scandium oxyhydroxide (R3m) was studied in GW (G0W0 from r2SCAN), where its computed band gap Eg equals 7.9 eV.

RuSb2Te (P2_1/c) was studied in DFT (r2SCAN), where its heat of formation equals -0.3 eV atom⁻¹.

Within DFT (r2SCAN), Nd4Ti3O12 (R-3) (remark: 4f moments left out) is found to have a magnetic moment of 0.0 μB/atom.

Within rev-vdW-DF2, PbSnI4 (Pmc2_1) is found to have a magnetic moment of 0.0 μB/atom.

Within r2SCAN+rVV10, Hg2Sb3Br (C2/c) is found to have a heat of formation of -0.2 eV atom⁻¹.

KPb3SbTe5 (C2/m) was studied in r2SCAN+rVV10, where its average volume per atom equals 35 Å3/atom.

Within DD-RSH-CAM with spin-orbit coupling, LiBaInAs2 (I-4m2) is found to have an offset of the lowest direct gap above the band gap calculated with DD-RSH-CAM of 0.03 eV.

Within DFT (r2SCAN), BiMgO2Cl (Cmcm) is found to have an average volume per atom of 17 Å3/atom.

Within r2SCAN, of the electrons alone, at long wavelengths, SrMgZn4P4 (P-3m1) is found to have a refractive index of 3.177 and a double refraction of 0.041.

Within DFT (r2SCAN), CsInO2 (P6_3/mmc) is found to have an average volume per atom of 17 Å3/atom.

Within r2SCAN, of the electrons alone, at long wavelengths, Cs2ZnGeCl6 (R3m) is found to have a double refraction of 0.102 and a refractive index of 1.638.

Within DFT (r2SCAN), Cu3Au-type La3In is found to have a heat of formation of -0.4 eV atom⁻¹.

CaPtSi (F-43m) was studied in DFT (r2SCAN), where its crystal density equals 6.90 g/cm³, its energy relative to competing phases equals 542 meV atom⁻¹, its cohesive energy equals 4.67 eV atom⁻¹ and its density of states at the Fermi energy equals 0.80 per eV per atom.

Within PET-MAD, harmonic (on a structure that the potential relaxed and DFT didn't), CaCd2Al2 (I4/mmm) (element: Ca) is found to have a frequency of the softest zone-centre optic mode with a machine-learning interatomic potential (negative when imaginary) of 84 cm^-1, an ω_max(Γ) (MLIP, no LO-TO splitting) of 369 cm^-1, a lowest cell-doubling zone-boundary phonon frequency (MLIP, imaginary modes shown as negative) of 47 cm^-1, a MLIP minimum phonon frequency ω_min (negative if imaginary, otherwise 0) of 0 cm^-1, a highest phonon frequency from a machine-learned interatomic potential of 378 cm^-1 and an average phonon frequency from a machine-learning interatomic potential of 154 cm^-1.

Within DFT (r2SCAN), Zr4MoSb (P-3m1) is found to have a magnetic moment of 0.4 μB/atom.

Within HSE06+D3, potassium tetrabromopalladate(II) (P4/mmm) is found to have a computed band gap Eg of 2.5 eV. As measured, K2PdBr4 (P4/mmm) has an optical gap of 1.82 eV (single crystal, 8 K, optical absorption).

ilmenite sodium bismuthate (R-3) was studied in hybrid DFT (HSE06), where its computed band gap Eg equals 2.6 eV. Measurements on it find a band gap of 2.53 eV.

KBaN (F-43m) was studied in DFT (r2SCAN), where its magnetic moment equals 0.0 μB/atom.

YPt2Al2 (P4/nmm) was studied in DFT (r2SCAN), where its solar absorptance of a flat surface equals 37 %, its plasmonic quality factor −ε1/ε2 at 633 nm equals 0.65, its R at 633 nm equals 63 % and its daylight transmittance at a film thickness of 10 nm equals 36 %.

Cd2GaTe2Br3 (P3m1) was studied in DFT (r2SCAN), where its crystal density equals 5.20 g/cm³, its energy relative to competing phases equals 58 meV atom⁻¹ and its cohesive energy equals 2.44 eV atom⁻¹.

Within DFT (r2SCAN), Na2LiAlCl6 (P2_1/c) is found to have a heat of formation of -2.0 eV atom⁻¹.

Rh2HgTe (P-6m2) (element: Te) was studied in PBEsol, harmonic, where its lowest zone-centre optic phonon wavenumber calculated with PBEsol (negative when imaginary) equals 112 cm^-1, its ω_max(Γ) (PBEsol, no NAC) equals 222 cm^-1, its lowest phonon frequency at cell-doubling q-points (PBEsol, negative if imaginary) equals -21 cm^-1, its GGA-PBEsol frequency of the leading phonon instability (negative, 0 if absent) equals -21 cm^-1 and its maximum phonon frequency (PBEsol) equals 237 cm^-1.

copper antimony diselenide (Cmc2_1) was studied in r2SCAN+rVV10, where its average volume per atom equals 24 Å3/atom.

Within DFT (r2SCAN), Ba2ZnS3 (Pnma) is found to have a heat of formation of -2.0 eV atom⁻¹.

Within linear response in PBEsol, YZn2 (Imma) is found to have an electron-phonon coupling constant λ of 0.44.

LiCd2BrCl4 (R3m) was studied in r2SCAN+D4, where its frequency of the lowest Γ-point optical mode equals 18 cm^-1, its highest zone-centre vibrational frequency including the LO shift equals 470 cm^-1 and its lowest principal static relative permittivity equals 7.12.

YTc2Si2 (I4/mmm) was studied in DFT (r2SCAN) (remark: the magnetic order is undecided), where its magnetic moment equals 0.1 μB/atom.

Cs2CdPb4 (Imm2) was studied in r2SCAN+rVV10, where its crystal density equals 5.98 g/cm³, its energy relative to competing phases equals 83 meV atom⁻¹ and its cohesive energy equals 2.38 eV atom⁻¹.

Within DFT (PBEsol), Li2LuNi (Cmcm) is found to have an average volume per atom of 19 Å3/atom.

Within hybrid DFT (HSE06), α-tin monoxide is found to have a computed minimum direct band gap of 2.58 eV. Experiment gives it a smallest direct gap of 2.27 eV.

rutile hafnium oxide was studied in DFT (r2SCAN), where its magnetic moment equals 0.0 μB/atom.

Within DFT (PBEsol), BaAl2Ge2 (I4/mmm) is found to have an electron–phonon coupling constant times mean square phonon energy of 113 meV² and an Allen–Dynes logarithmic average frequency of 12.2 meV.